D022 VPd3 (I4/mmm), +1.2% biaxial strain in the (001) plane / PET-OMat-S (machine-learned potential) / mean atomic volume 14.8 A^3/atom; vs lab value: unstrained VPd3 (I4/mmm): volume = 14.34 Å³/atom (diffraction)
Bi₂ScFeO₆ (R3) / PBEsol / ΔEf -1.85 eV/atom
ferrite (iron) / r2SCAN / N(E) within ~0.2 eV of EF 0.667 states/eV per atom / average band velocity magnitude at EF 5.045 10⁵ m/s / spin polarisation near the Fermi level -66.03 % / max. atomic spin moment ms 2.859 μ_B; vs lab value: ordered moment = 2.175 μB (α, for Fe, 300 K, spin moment)
TaVRu₂ (P4/mmm), (001) biaxial strain, ε = -1.5% / PBEsol / mean atomic volume 14.1 A^3/atom